Calculated properties

CuSn2ZnO4 (space group No. 99), at 1.5 GPa
functional: r2SCAN+D3(BJ)
change in volume: -3.120 %

Li2CrO3 (space group No. 12)
functional: LDA
remark: not the ground state
mean distance from the Cr site to its 6 nearest neighbours: 1.895 Å

InGaSSe, two-dimensional crystal, in-plane strain: -1.5%, biaxial
functional: HSE06@PBE
remark: doubtful
electron affinity: 3.81 eV

TiSiC2 (space group P63mc)
functional: LDA
formation energy: -0.10 eV per atom

ordered W0.6Mo0.4N (space group No. 8), (100)-plane biaxial strain: -0.5%
functional: r2SCAN
density of states within about 0.2 eV of the Fermi level: 0.498 states/eV per atom
energy relative to the unstrained cell: 0.978 meV/atom
mean in-plane stress, positive in tension: -3.077 GPa

Sc2AsPO8 (space group I-4m2), +1.5% biaxial strain in the (001) plane, other dimensions held
functional: PBEsol
remark: doubtful
electron effective mass: 0.90 electron masses

ordered InSb0.75P0.25 (space group No. 215)
functional: PBEsol
volume: 32.1 Å³ per atom

zinc-blende CdTe (space group No. 216), -3% axial strain in the [111] direction
functional: LDA
theoretical band gap: 0.60 eV
observed: unstrained CdTe (F-43m): band gap 1.5 eV (bulk)

TaVO5 (space group No. 62)
functional: PBEsol
theoretical smallest direct gap: 2.121 eV

RbMg2AsSe (space group No. 119)
functional: PBE
remark: without LO-TO splitting
highest zone-center phonon: 309 cm⁻¹

ordered Ta0.5Nb0.5O2 (space group No. 47)
functional: r2SCAN
density of states within about 0.4 eV of the Fermi level: 0.375 states/eV per atom

OsMnCoSi (space group No. 216)
functional: PBEsol
volume: 11.9 Å³ per atom

KHgCl3 (space group No. 221)
functional: PBEsol
density: 4.007 g/cm³
mean distance to the nearest neighbour: 2.834 Å
lattice constant a: 5.234 Å
mean distance from the Hg site to its 6 nearest neighbours: 2.617 Å

Cd2Ta3 (space group No. 127)
functional: PBEsol
formation energy: 0.66 eV per atom

TlGaTi2S6 (space group No. 25), -1.5% axial strain in the [100] direction
functional: PBE0
theoretical smallest direct gap: 2.358 eV

In4TeSe2S (space group No. 156)
functional: r2SCAN+rVV10
formation energy: -0.60 eV per atom

SnGe5N8 (space group R-3m)
functional: PET-OMat-S+D3(BJ) (machine-learned potential)
shear modulus (Hill average): 151.4 GPa
Young's modulus (Hill average): 364.4 GPa
elastic constant C11: 436.0 GPa
elastic constant C12: 109.7 GPa
elastic constant C13: 74.71 GPa
elastic constant C33: 452.9 GPa

Bi2AlFeO6 (space group No. 146), +3% axial strain in the [0001] direction
functional: MACE-MPA-0 (machine-learned potential)
remark: not the ground state
energy relative to the unstrained cell: 5.197 meV/atom
uniaxial stress, positive in tension: 4.367 GPa

h-WO3 (space group No. 191)
functional: PBEsol
lattice constant a: 7.407 Å
lattice constant c: 3.808 Å
density: 6.382 g/cm³
mean distance to the nearest neighbour: 1.906 Å
observed: a = 7.298, c = 3.899 Å (powder, diffraction); WO3 (P21/c): density 7.16 g/cm³ (crystalline, approximate)

Ru3Te5Se (space group No. 8)
functional: PET-OMat-S (machine-learned potential)
bulk modulus: 91 GPa

Ga3N2As (space group No. 156)
functional: r2SCAN
theoretical band gap: 0.00 eV

Zr4C3N (space group No. 166), (10-10)-plane biaxial strain: +0.8%
functional: AM05
density of states within about 0.2 eV of the Fermi level: 0.169 states/eV per atom

MnCoSn2O6 (space group No. 146)
functional: PBEsol
magnetic moment: 0.19 μB per atom

SnGe3Se2S2 (space group No. 6)
functional: GW (G0W0@PBE)
theoretical smallest direct gap: 1.334 eV